Calculated properties

At the r²SCAN0 level, BiAl2AsO6 in P-1 shows a V/N of 13.7 Å^3/atom.

At the DFT-r2SCAN level, the yttrium hafnium nitride Y8HfN11 in P4mm shows a V/N of 14.8 Å^3/atom.

At the DFT-r2SCAN level, ordered Hf0.25Ti0.75N in Cmmm shows a V/N of 10.1 Å^3/atom.

At the DFT-r2SCAN level, Zr2CuSb3 in P-4m2 shows a V/N of 22.2 Å^3/atom. Experiment gives Zr2CuSb3 (P-4m2) a volume of 22.51 Å³/atom (diffraction).

At the r²SCANh level, Sr16Ca7AlW7SbO48 in P1 shows a V/N of 13.5 Å^3/atom.

According to DFT-HSE06, MgPH in C2 has a V/N of 18.7 Å^3/atom.

At the DFT-r2SCAN level, Li4BaZn intermetallic in Pmma (non-spin-polarized) shows a V/N of 25.9 Å^3/atom.

At the r²SCAN+rVV10 level, Tl2S in P-3m1 shows a V/N of 30.0 Å^3/atom. Experimentally, it has a volume of 28.71 Å³/atom (diffraction).